Computed values

TiNi14Si (C2/m), (001) slab; DFT (r2SCAN) (remark: on the TiNi8Si3 side of (001), N next to Ti, H to Ni and Ti); r²SCAN barrier height ΔE‡ for dissociating adsorbed NH3: 0.92 eV; transition-state energy E_TS for dissociative adsorption of NH3 (r²SCAN): -0.45 eV
LiAl2SbO6 (R3); DFT (r2SCAN); magnetic moment: 0.00 Bohr magnetons per atom
Cs2BeI4 (P21/m); hybrid DFT (HSE06); theoretical direct gap E_g^dir: 4.97 eV
DyRuB2 (Pnma); DFT-PBEsol; enthalpy of formation: -0.65 eV atom⁻¹
Ni6GeP2 (P-62c), (11-23) slab, no spin; DFT (r2SCAN); surface energy: 1.37 J m-2
GeSi7C8 (P63mc); DFT (r2SCAN); V/N: 10.5 Å³/atom
CoPt (P4/nmm); DFT (r2SCAN); maximum local moment m_max: 2.13 Bohr magnetons; μ_0M: 1.02 T; spin polarization ratio at the Fermi energy (absolute value): 63 %; energy of the lowest non-ferromagnetic order relative to the ferromagnetic state: 19 meV per magnetic atom; vs lab value: CoPt (P4/mmm): ordered moment = 1.7 μB (for Co, on a powder); CoPt (tetragonal, P4/mmm): saturation magnetisation = 1 T
Ba2BiI (R-3m), (0001) slab; DFT (r2SCAN); ionization energy: 4.11 eV
Y2Zr2O7 (Fd-3m); hybrid DFT (HSE06); smallest vertical energy difference, up to 5 eV, between the electron band and the next band near the conduction band edge in HSE06: 1.93 eV
Sc3Pb2N2 (R-3m), (0001) slab; DFT (r2SCAN); E_vac − E_F: 4.66 eV
CoNi (P4/nmm); DFT (r2SCAN); magnetic moment: 1.27 Bohr magnetons per atom; vs lab value: Co0.5Ni0.5 (alloy, Fm-3m): saturation moment per atom = 1.14 μB
Y3BiS6 (C2/m); r²SCAN+rVV10; enthalpy of formation: -1.82 eV atom⁻¹